With r²SCAN+D3(BJ), we obtain for TiBrI2 [Ama2] (+2% uniaxial strain along [010]) a largest I–ligand distance in the first coordination shell of 2.795 Å and an average transverse strain of -0.237 %.
With DFT (LDA), we obtain for delafossite CuInO2 [R-3m] (-1.5% uniaxial strain along [1-100], other dimensions held) (remark: without LO-TO splitting) a highest Γ-point phonon frequency of 687 cm⁻¹. In experiments on unstrained CuInO2 (3-layer polytype, R-3m), the highest zone-centre phonon is 678 cm⁻¹ (powder, Raman).
With r²SCAN+D3(BJ), we obtain for C14F8S2 [P21/c] an average volume per atom of 12.9 Å^3/atom.
Calculations on TaNbI6Br2 [C2] (uniaxial strain ∥ [010]: +0.75%) with r²SCAN+D3(BJ) yield an average volume per atom of 34.8 Å^3/atom.